Simulation summary

compound	symmetry	functional	volume [Å³/atom]	measured
orthorhombic ordered Zr₀.₅Ti₀.₅O₂	Pmmm	SevenNet-0 (machine-learned potential)	12.1	-
Ta2Ag3W3	R-3m	EAM (force field)	17.0	-
orthorhombic ordered Hf₀.₆Zr₀.₄N	Immm	r²SCAN	11.7	-
NaCd3	Fm-3m	r2SCAN+D4	21.7	-
HfSnGeSiO8	Imm2	PBEsol	10.5	-
2H-WTe₂	-	LDA	23.9	-
tetragonal Cs₂PbGeI₆	P4/m	PET-MAD-S 1.6 (machine-learned potential)	45.8	-
orthorhombic ordered Ba₀.₅Sr₀.₅Hf₀.₅Ti₀.₅O₃	Pmmm	PBEsol+U	13.2	-
Na4B2O5	C2/c	MACE-MPA-0 (machine-learned potential)	11.9	volume = 11.42 Å³/atom (diffraction)
B1 BaS	-	PBE	34.1	volume = 32.58 Å³/atom (diffraction)
SnPb5Ge6Si8	Pm	PBE	27.3	-
AlV3	Fm-3m	LDA	13.1	-
alpha-Ti	P63/mmc	CHGNet 0.3.0 (machine-learned potential)	17.4	volume = 17.66 Å³/atom (diffraction)
monoclinic ordered ZnSe₀.₂₅Te₀.₃₇₅S₀.₃₇₅	Pm	PBE	24.2	-
Mn2AlSb	P21	PBE	15.2	-
rhombohedral ordered In₀.₅Ga₀.₅S₀.₅Se₀.₅	R3m	SevenNet-0+D3(BJ) (machine-learned potential)	25.5	-
beta-cristobalite SiO2	I-42d	PBEsol	15.3	SiO2 (P3221): volume = 12.55 Å³/atom (diffraction)
orthorhombic MgGeN₂	Pna2₁	SevenNet-l3i5+D3(BJ) (machine-learned potential)	11.8	-
orthorhombic zirconium ruthenium phosphide (ZrRuP)	Pnma	PBEsol	15.0	-
monoclinic ordered Cs₀.₂₅Rb₀.₇₅GaS₂	C2	PBE	31.2	-
orthorhombic titanium niobium nitride (TiNb₂N₃)	Cmcm	PET-OMat-S (machine-learned potential)	10.5	-
monoclinic Ag	C2/m	PBE	17.8	Ag (Fm-3m): volume = 17.05 Å³/atom (293 K, diffraction)
rhombohedral ordered In₀.₈Ga₀.₂As₀.₄Sb₀.₆	R3m	PBE	32.6	-
tetragonal Si₂GeC	P4̄m2	PBEsol	15.0	-
rutile GeO2	P42/mnm	r²SCAN	9.3	volume = 9.20 Å³/atom (diffraction)
tetragonal ordered Rb₀.₂₅Na₀.₇₅O₃	I4̄2m	PBE	14.5	-
triclinic ZrSnGe₂O₈	P1̄	r²SCAN	10.0	-
rutile CrO2	P42/mnm	PET-OMat-S (machine-learned potential)	10.0	volume = 9.50 Å³/atom (diffraction)
monoclinic ordered LiAl₀.₇₅Ga₀.₂₅O₂	C2	PBEsol	10.8	-
ferroelectric LiNbO₃	R3c	r²SCAN	10.6	volume = 10.55 Å³/atom (diffraction)
monoclinic LiAgNb₂N₃F₃	C2	PBEsol	12.9	-
Ga2SeS	R3m	PET-OMat-S+D3(BJ) (machine-learned potential)	22.9	-